First-principles data

We ran optPBE-vdW on tetragonal LiBa₄CuC₂O₁₀ in I4̄2m and found that its calculated smallest direct gap is 1.639 eV.
We ran hybrid DFT (HSE06) on tetragonal Hg₂ZnSe₂Te in I4̄m2 and found that its volume is 29.0 Å³/atom.
We ran DFT (PBEsol) on Hf4Au4In3Ga in P-43m and found that its formation energy is -0.45 eV/atom.
We ran DFT (r2SCAN) on SrMgAg2Al2 in C2/m and found that its calculated band gap is 0.00 eV.
When cotunnite hafnium(IV) oxide (+1.2% biaxial strain in the (001) plane) is calculated with hybrid DFT (HSE06), the calculated smallest direct gap is 5.046 eV, the energy relative to the unstrained cell is 3.905 meV/atom and the mean in-plane stress, positive in tension is 5.151 GPa. When unstrained HfO2 (monoclinic, P21/c) is measured, the smallest direct gap is 5.61 eV (powder, 300 K, diffuse reflectance).
When hexagonal YPt in P6₃/mmc is calculated with DFT (r2SCAN) (remark: without LO-TO splitting), the highest zone-center phonon is 185 cm-1.
We ran r2SCAN+rVV10 on trigonal PbZn₂SeTe₂ in P3m1 and found that its density is 7.507 g/cm³, its mean distance to the nearest neighbour is 2.830 Å, its lattice constant a is 4.094 Å, its lattice constant c is 10.24 Å and its mean distance from the Zn site to its first shell of neighbours is 2.812 Å.
We ran DFT (PBEsol) on zinc-blende beryllium selenide in F4̄3m (+1% biaxial strain in the (001) plane) and found that its energy relative to the unstrained cell is 1.379 meV/atom and its mean in-plane stress, positive in tension is 1.353 GPa.